Simulation summary

BeCd3S2Te2 [R3m] was studied in DFT (LDA), where its computed VBM–CBM gap equals 0.00 eV. Within DFT-PBEsol, AuCuZn2 [Pmmn] (-1.6% biaxial strain in the (001) plane) is found to have a computed VBM–CBM gap of 0.00 eV. Within DFT-HSE06, Ga2AlN3 [P3m1] (-1% biaxial strain in the (0001) plane) is found to have a computed VBM–CBM gap of 3.86 eV. In the lab, Ga2AlN3 (alloy, P63mc) shows a band gap of 4.09 eV (film, photoluminescence peak). In8IrCu3 [Pm-3m] (external pressure of 4.5 GPa) was studied in r2SCAN+SOC, where its computed VBM–CBM gap equals 0.00 eV. InZnCuO3 [P3m1] was studied in r2SCAN+rVV10, where its computed VBM–CBM gap equals 0.00 eV. AuSr2AsO6 [C2/m] (under biaxial strain of +0.75% in the (010) plane) was studied in DFT-HSE06, where its computed VBM–CBM gap equals 3.25 eV. FeBaTeO6 [P312] was studied in DFT-HSE06, where its computed VBM–CBM gap equals 2.96 eV. FeCo [P-3m1] was studied in DFT-HSE06, where its computed VBM–CBM gap equals 0.00 eV. As measured, FeCo (phase not stated) has a band gap of 0 eV (metallic, no gap). AgCo7 [Fm-3m] (lattice fixed to that of Rh7Ag) was studied in DFT-HSE06, where its computed VBM–CBM gap equals 0.00 eV. Bi2CaO6 [P-31m] (+1% (10-10) biaxial strain, out-of-plane dimension fixed) was studied in MN15, where its computed VBM–CBM gap equals 4.32 eV. Within DFT-HSE06, In4N3P [Cm] is found to have a computed VBM–CBM gap of 0.17 eV. Within DFT-PBEsol, Ba3FeTa2O9 [P-3m1] (+3% biaxial strain in the (0001) plane, other dimensions held) is found to have a computed VBM–CBM gap of 0.00 eV. Within DFT-HSE06, ordered InAs0.5Sb0.5 [Pmc2_1] is found to have a computed VBM–CBM gap of 0.16 eV. In experiments on InAs0.5Sb0.5 (alloy, zinc blende, F-43m), the band gap is 0.11 eV (film, 5 K, magneto-infrared transmission). Within DFT-HSE06, cubic perovskite HfSrO3 is found to have a computed VBM–CBM gap of 5.31 eV. When HfSrO3 (Pm-3m) is measured, the band gap is 6.1 eV (cubic perovskite). Within DFT-r2SCAN, H4MnO2Cl2 [C2/m] (uniaxial strain ∥ [001]: +3%, transverse dimensions constant) (remark: not the ground state) is found to have a computed VBM–CBM gap of 3.19 eV. ScInO3 [P2/m] (on the lattice of GaInO3) was studied in DD-RSH-CAM, where its computed VBM–CBM gap equals 4.64 eV. Cs2CuAuI6 [I4/mmm] was studied in DFT-HSE06 (remark: doubtful: two programs disagree under PBEsol), where its computed VBM–CBM gap equals 1.57 eV. GaNi3 [I4/mmm] (ε_[110] = -0.75%, uniaxial) was studied in AM05, where its computed VBM–CBM gap equals 0.00 eV. When unstrained GaNi3 (Cu3Au type, Pm-3m) is measured, the band gap is 0 eV (a metal, no gap). NbCo2Ge2 [P4/mbm] was studied in DFT-HSE06, where its computed VBM–CBM gap equals 0.00 eV. GaCoCr4S8 [F-43m] was studied in PBEsol+DMFT, where its computed VBM–CBM gap equals 0.00 eV. InGa5P2Bi4 [P3m1] was studied in DFT (LDA), where its computed VBM–CBM gap equals 0.00 eV. AgKC2N2 [R-3m] was studied in RS-DDH, where its computed VBM–CBM gap equals 6.47 eV. ordered MgAs0.5P3.5 [P1] was studied in B3LYP, where its computed VBM–CBM gap equals 1.65 eV. Sn8Au2Pd3Ni [Pm] was studied in DFT-HSE06, where its computed VBM–CBM gap equals 0.00 eV. Within DFT-HSE06, V2Er [P6/mmm] is found to have a computed VBM–CBM gap of 0.00 eV. Within r2SCAN+D3(BJ), TaSe2 [R-3m] (under biaxial strain of -0.8% in the (0001) plane) is found to have a computed VBM–CBM gap of 0.00 eV. In the lab, unstrained TaSe2 (2H, P63/mmc) shows a band gap of 0 eV (a metal, no gap). FeSi-type RuSi (under biaxial strain of -0.75% in the (111) plane) was studied in rSCAN, where its computed VBM–CBM gap equals 0.28 eV. In the lab, unstrained RuSi (P213) shows a band gap of 0.26 eV (electrical transport). Within DFT-PBEsol, BaLi2SiO4 [I-42m] (under biaxial strain of +1% in the (100) plane) is found to have a computed VBM–CBM gap of 4.59 eV. MnCr2TiO8 [Cm] was studied in HSE03, where its computed VBM–CBM gap equals 1.30 eV. Au4Pd3Ti2 [C2/m] (lattice fixed to that of Hf2Pd3Au4) was studied in HISS+SOC, where its computed VBM–CBM gap equals 0.00 eV. ScMgNO [Pbcm] (external pressure of 6 GPa) was studied in DFT-PBEsol, where its computed VBM–CBM gap equals 1.38 eV. Within DFT-HSE06, Pb5SSe2Te2 [R-3m] (R-3m atomic arrangement with 29% mixed pairs) is found to have a computed VBM–CBM gap of 0.88 eV.